Calculated properties

PW91 predicts that C49 HfGe2 (sheared by +1.5% between the [010] and [001] axes) has a calculated VBM–CBM gap of 0.00 eV. When unstrained HfGe2 (Cmcm) is measured, the band gap is 0 eV (a metal, no gap).
optB88-vdW predicts that tetragonal CdZnO2 (I41/amd, tetragonal) has a calculated VBM–CBM gap of 0.00 eV.
HSE06@PBE predicts that cubic Y2CaS4 (Fd-3m, cubic) has a calculated VBM–CBM gap of 3.64 eV.
PBEsol gives a sheet of TiSn2Se6 (-3% uniaxial strain along a shortest lattice vector) a calculated VBM–CBM gap of 0.00 eV.
PBE gives ilmenite-type MgSnO3 (R-3, rhombohedral) a calculated VBM–CBM gap of 2.59 eV. In the lab, MgSnO3 (phase not stated) shows an optical gap of 3.38 eV (film, direct allowed, spray-deposited from 1:1 Mg:Sn solution, annealed at 500 C, Tauc plot).
GW (G₀W₀@PBE) predicts that thortveitite (Sc2Si2O7) (C2/m, monoclinic) has a calculated VBM–CBM gap of 7.20 eV.
vdW-DF-cx gives orthorhombic VTiSi2 (Cmmm, orthorhombic) a calculated VBM–CBM gap of 0.00 eV.
HSE06 predicts that orthorhombic GeSiO4 (C2221, orthorhombic) has a calculated VBM–CBM gap of 6.34 eV.
HSE03 gives tetragonal LaAgTi2O6 (P4/mmm, tetragonal) a calculated VBM–CBM gap of 3.05 eV.
r2SCAN+rVV10 predicts that trigonal Zn2GeO3 (P3m1, trigonal) has a calculated VBM–CBM gap of 0.92 eV.
LDA gives rutile GeO2 (under 8 GPa) a calculated VBM–CBM gap of 2.26 eV. In experiments on GeO2 (rutile, P42/mnm) at ambient pressure, the band gap is 4.6 eV (single crystal, spectroscopic ellipsometry).
PBEsol predicts that L10 PtPd (-1% (001) biaxial strain) has a calculated VBM–CBM gap of 0.00 eV.